Simulation summary

CrBaO₄ in Cmcm
functional: r²SCAN
unsigned quadrupole coupling constant (QCC) of Cr: 4.60 MHz
highest NQR transition frequency for Cr: 2.30 MHz
experiment: CrBaO4 (Pnma): quadrupole coupling = 4.9 MHz (for Cr, for ⁵³Cr, at room temperature, by nuclear magnetic resonance, on a powder)

zircon-type VSmO₄
functional: r²SCAN
unsigned quadrupole coupling constant (QCC) of O: 1.21 MHz
highest NQR transition frequency for O: 0.340 MHz

GdCsSiS₄ in P2₁2₁2₁
functional: r2SCAN+rVV10
unsigned quadrupole coupling constant (QCC) of Gd: 235 MHz
highest NQR transition frequency for Gd: 130 MHz
principal EFG component V_zz at the Si site: -1.15 ×10²¹ V/m²
(V_xx − V_yy)/V_zz at the Si site: 0.49

LaPdCu in C2/m
functional: r²SCAN
unsigned quadrupole coupling constant (QCC) of Pd: 125 MHz
highest NQR transition frequency for Pd: 37.1 MHz
principal EFG component V_zz at the Cu site: 4.29 ×10²¹ V/m²
(V_xx − V_yy)/V_zz at the Cu site: 0.04
unsigned quadrupole coupling constant (QCC) of Cu: 22.8 MHz
highest NQR transition frequency for Cu: 11.4 MHz

Ni₂SrSi in P6₃/mmc
functional: r²SCAN
unsigned quadrupole coupling constant (QCC) of Ni: 17.7 MHz
highest NQR transition frequency for Ni: 8.85 MHz
principal EFG component V_zz at the Si site: 5.47 ×10²¹ V/m²
(V_xx − V_yy)/V_zz at the Si site: 0.00

Ca3LaBi3 in P213
functional: r2SCAN+rVV10
unsigned quadrupole coupling constant (QCC) of Bi: 167 MHz
highest NQR transition frequency for Bi: 26.1 MHz

TiCrSe₃ in P2₁/m
functional: r²SCAN
unsigned quadrupole coupling constant (QCC) of Ti: 18.6 MHz
highest NQR transition frequency for Ti: 3.90 MHz

rhombohedral CsGeCl₃
functional: r2SCAN+rVV10
unsigned quadrupole coupling constant (QCC) of Ge: 28.2 MHz
highest NQR transition frequency for Ge: 4.70 MHz
principal EFG component V_zz at the Cl site: 12.9 ×10²¹ V/m²
(V_xx − V_yy)/V_zz at the Cl site: 0.01
unsigned quadrupole coupling constant (QCC) of Cl: 25.5 MHz
highest NQR transition frequency for Cl: 12.7 MHz

ZnNaKP₂O₇ in P2₁/c
functional: r²SCAN
unsigned quadrupole coupling constant (QCC) of Na: 2.13 MHz
highest NQR transition frequency for Na: 1.22 MHz
principal EFG component V_zz at the Zn site: -2.43 ×10²¹ V/m²
(V_xx − V_yy)/V_zz at the Zn site: 0.38
unsigned quadrupole coupling constant (QCC) of Zn: 7.17 MHz
highest NQR transition frequency for Zn: 2.09 MHz

AgZrSc₂O in P4/mmm
functional: r²SCAN
unsigned quadrupole coupling constant (QCC) of O: 0.111 MHz
highest NQR transition frequency for O: 0.033 MHz

BaSr2InO in P4/mmm
functional: r2SCAN+rVV10
unsigned quadrupole coupling constant (QCC) of Sr: 69.6 MHz
highest NQR transition frequency for Sr: 11.6 MHz
principal EFG component V_zz at the In site: -6.81 ×10²¹ V/m²
(V_xx − V_yy)/V_zz at the In site: 0.97
unsigned quadrupole coupling constant (QCC) of In: 127 MHz
highest NQR transition frequency for In: 19.5 MHz

Al₂ZnPt₃Zr₃ in Amm2
functional: r²SCAN
unsigned quadrupole coupling constant (QCC) of Al: 2.21 MHz
highest NQR transition frequency for Al: 0.632 MHz

AuCuRb₂Br₆ in I4/mmm
functional: r2SCAN+rVV10
unsigned quadrupole coupling constant (QCC) of Cu: 25.5 MHz
highest NQR transition frequency for Cu: 12.7 MHz

Ga₂Ni₆La₃ in Im-3m
functional: r²SCAN
unsigned quadrupole coupling constant (QCC) of Ni: 10.1 MHz
highest NQR transition frequency for Ni: 5.10 MHz
principal EFG component V_zz at the Ga site: 1.77 ×10²¹ V/m²
(V_xx − V_yy)/V_zz at the Ga site: 0.00
unsigned quadrupole coupling constant (QCC) of Ga: 7.30 MHz
highest NQR transition frequency for Ga: 3.65 MHz

ZnAs₂ in I4₁22
functional: r²SCAN
unsigned quadrupole coupling constant (QCC) of As: 112 MHz
highest NQR transition frequency for As: 63.4 MHz

Ti2VB2 in P4/mbm
functional: r²SCAN
unsigned quadrupole coupling constant (QCC) of V: 3.11 MHz
highest NQR transition frequency for V: 0.667 MHz
principal EFG component V_zz at the B site: 0.32 ×10²¹ V/m²
(V_xx − V_yy)/V_zz at the B site: 0.08
unsigned quadrupole coupling constant (QCC) of B: 0.315 MHz
highest NQR transition frequency for B: 0.158 MHz

CH₄AgClN₂S in Pbca
functional: r2SCAN+rVV10
unsigned quadrupole coupling constant (QCC) of S: 32.5 MHz
highest NQR transition frequency for S: 16.3 MHz
principal EFG component V_zz at the Cl site: 5.46 ×10²¹ V/m²
(V_xx − V_yy)/V_zz at the Cl site: 0.35
unsigned quadrupole coupling constant (QCC) of Cl: 10.8 MHz
highest NQR transition frequency for Cl: 5.50 MHz

NpInSr₂S₆ in P2₁/c
functional: r2SCAN+rVV10
unsigned quadrupole coupling constant (QCC) of In: 57.8 MHz
highest NQR transition frequency for In: 9.63 MHz

ordered Ba₀.₅Ca₀.₅Te in Pmmn
functional: r2SCAN+rVV10
unsigned quadrupole coupling constant (QCC) of Ca: 1.47 MHz
highest NQR transition frequency for Ca: 0.313 MHz

La3Pd6Al2 in Im-3m
functional: r²SCAN
unsigned quadrupole coupling constant (QCC) of Pd: 176 MHz
highest NQR transition frequency for Pd: 49.0 MHz
principal EFG component V_zz at the Al site: 1.51 ×10²¹ V/m²
(V_xx − V_yy)/V_zz at the Al site: 0.00
unsigned quadrupole coupling constant (QCC) of Al: 5.36 MHz
highest NQR transition frequency for Al: 1.61 MHz

ordered Mg₀.₅Zn₀.₅ in Pmma
functional: r²SCAN
unsigned quadrupole coupling constant (QCC) of Zn: 3.74 MHz
highest NQR transition frequency for Zn: 1.09 MHz

BaRb₃Cs₃I₈ in R-3m
functional: r2SCAN+rVV10
unsigned quadrupole coupling constant (QCC) of Rb: 2.68 MHz
highest NQR transition frequency for Rb: 1.39 MHz
principal EFG component V_zz at the Ba site: 0.68 ×10²¹ V/m²
(V_xx − V_yy)/V_zz at the Ba site: 0.00
unsigned quadrupole coupling constant (QCC) of Ba: 3.90 MHz
highest NQR transition frequency for Ba: 1.95 MHz

Ca3NiPd in P21/m
functional: r²SCAN
unsigned quadrupole coupling constant (QCC) of Pd: 40.8 MHz
highest NQR transition frequency for Pd: 11.9 MHz

Rb₂BaSe₂O₆ in R-3m
functional: r2SCAN+rVV10
unsigned quadrupole coupling constant (QCC) of O: 8.05 MHz
highest NQR transition frequency for O: 2.41 MHz